First-principles data

## VPdS2 (space group R-3m)
PET-OMat-S (machine-learned potential) results
polycrystalline shear modulus in the Voigt-Reuss-Hill approximation: 49.78 GPa
Hill-averaged Young's modulus: 129.6 GPa
single-crystal elastic constant C11: 153.9 GPa
single-crystal elastic constant C12: 48.50 GPa
single-crystal elastic constant C13: 65.79 GPa
single-crystal elastic constant C33: 408.9 GPa

## TaRuNiCu (space group Pmmm), -2.4% biaxial strain in the (001) plane
PBEsol results
density of states within about 0.2 eV of the Fermi energy: 0.172 states/eV per atom
⟨v_F⟩: 4.387 10⁵ m/s
strain energy: 21.95 meV/atom
average in-plane normal stress (+ tensile, − compressive): -11.83 GPa

## TiPd₄ (space group I4/m)
PBEsol results
single-crystal elastic constant C33: 249.2 GPa
single-crystal elastic constant C44: 99.32 GPa
Hill-averaged Poisson ratio: 0.352
polycrystalline longitudinal sound velocity: 5.176 km s⁻¹
shear sound speed (polycrystalline): 2.475 km s⁻¹
Debye characteristic temperature from elastic data: 339.1 K

## Nb3Ni (space group Pm-3n)
SevenNet-l3i5 (machine-learned potential) results
bulk modulus K: 185 GPa

## Ir₂FeNi (space group I4̄m2)
PBEsol results
density of states within about 0.2 eV of the Fermi energy: 1.317 states/eV per atom
⟨v_F⟩: 2.644 10⁵ m/s
spin polarization near the Fermi level: -19.68 %
polycrystalline shear modulus in the Voigt-Reuss-Hill approximation: 139.8 GPa
Hill-averaged Young's modulus: 358.7 GPa
single-crystal elastic constant C11: 379.2 GPa

## Hg2GeO4 (space group Fddd)
r2SCAN results
calculated minimum direct band gap: 1.577 eV

## InBi₅S₂Se₂Te₅ (space group Cm)
HISS results
calculated band gap: 1.13 eV

## Ti₂V₃Fe (space group R3̄m)
revTPSS results
density of states within about 0.4 eV of the Fermi energy: 1.059 states/eV per atom

## TlIrTe2 (space group P-3m1)
HSE06 results
formation energy: -0.39 eV per atom

## RbScTe₂ (space group P6₃/mmc)
r2SCAN results
remark: without LO-TO splitting
ω_max(Γ): 248 cm^-1

## In2AlPAs2 (space group Cm)
MACE-MPA-0 (machine-learned potential) results
atomic volume: 26.3 Å3/atom

## SrCa4CdSe6 (space group C2/m)
r2SCAN results
cell length a: 7.270 Å
b lattice parameter: 12.70 Å
unit-cell edge length c: 7.266 Å
crystallographic density D_x: 4.368 g/cm3
mean distance to the closest neighbouring atom: 2.917 Å
β angle of the conventional unit cell: 109.0 °

## Cd₂HgZnSe₄ (space group Pmm2)
r2SCAN results
formation energy: -0.64 eV per atom

## MgSiPSb (space group I212121)
PBEsol results
remark: doubtful
static k value: 14.0

## KNaAg2C4N4 (space group P2/m), at 8 GPa
PBE0 results
remark: without LO-TO splitting
ω_max(Γ): 2276 cm^-1

## RuNO₂F₆ (space group Cmmm), at 4.5 GPa
SevenNet-0+D3(BJ) (machine-learned potential) results
remark: without LO-TO splitting
ω_max(Γ): 2524 cm^-1

## Y₄InAl₂N₇ (space group R3m)
PBEsol results
atomic volume: 12.3 Å3/atom

## Ca₈SnGeP₂ (space group I4/mmm), at 3 GPa
r2SCAN results
atomic volume: 27.8 Å3/atom

## ThTeF₂ (space group Pmmn)
vdW-DF-cx results
remark: doubtful: it includes the strain energy of another functional's geometry
formation energy: -3.05 eV per atom

## ordered Ga₀.₂₅Al₀.₇₅ (space group C2/m)
r2SCAN results
atomic volume: 16.2 Å3/atom

## D03 Fe₃Ge, -1.2% uniaxial strain along [111]
r2SCAN results
density of states within about 0.2 eV of the Fermi energy: 0.772 states/eV per atom
⟨v_F⟩: 3.597 10⁵ m/s
spin polarization near the Fermi level: -50.47 %
maximum site-projected spin moment: 2.703 μ_B
strain energy: 1.196 meV/atom
σ (uniaxial, tension positive): -2.756 GPa
measured: unstrained Fe3Ge (Pm-3m): ordered moment 2.2 μB (for Fe, magnetization and Mossbauer spectroscopy)

## BaCaMg₂In₂ (space group P3̄m1)
LDA results
density of states within about 0.2 eV of the Fermi energy: 0.638 states/eV per atom

## In₂Te₅ (space group I4/m)
PBEsol results
remark: doubtful
static k value: 24.5

## BaScLiSSe2 (space group Cmcm)
evGW0@r²SCAN results
calculated minimum direct band gap: 3.146 eV

## CeSH (space group P6₃/mmc)
PET-OMat-S (machine-learned potential) results
remark: without LO-TO splitting
ω_max(Γ): 1082 cm^-1

## TlInBi₂O₈ (space group C2/m)
PBEsol results
remark: doubtful: the cell and its end members may not have kept one structure
mixing energy relative to InBiO₄ and TlBiO₄ in the Cmcm structure: 94.50 meV/atom

## MgMnCo₂ (space group P4/mmm), -2.25% biaxial strain in the (001) plane
HSE03 results
remark: doubtful: it relaxed to a cell whose proportions differ from the given one's by over 8%; without LO-TO splitting
ω_max(Γ): 253 cm^-1

## Li₂InAlSe₄ (space group I4̄)
r2SCAN results
orientationally averaged effective hole mass (harmonic average): 0.659 mₑ
highest Gamma-point phonon wavenumber of the calculated cell: 361.9 cm^-1

## WSnSSe3 (space group Pmn21)
LDA results
remark: doubtful: it includes the strain energy of another functional's geometry
formation energy: -0.27 eV per atom

## CaY₂Pt₂Au (space group I4mm)
LDA results
atomic volume: 20.6 Å3/atom

## Na₆OTe₂ (space group P3̄m1)
HSE06 results
atomic volume: 23.3 Å3/atom

## ZrVCr₄ (space group F4̄3m)
r2SCAN results
formation energy: 0.23 eV per atom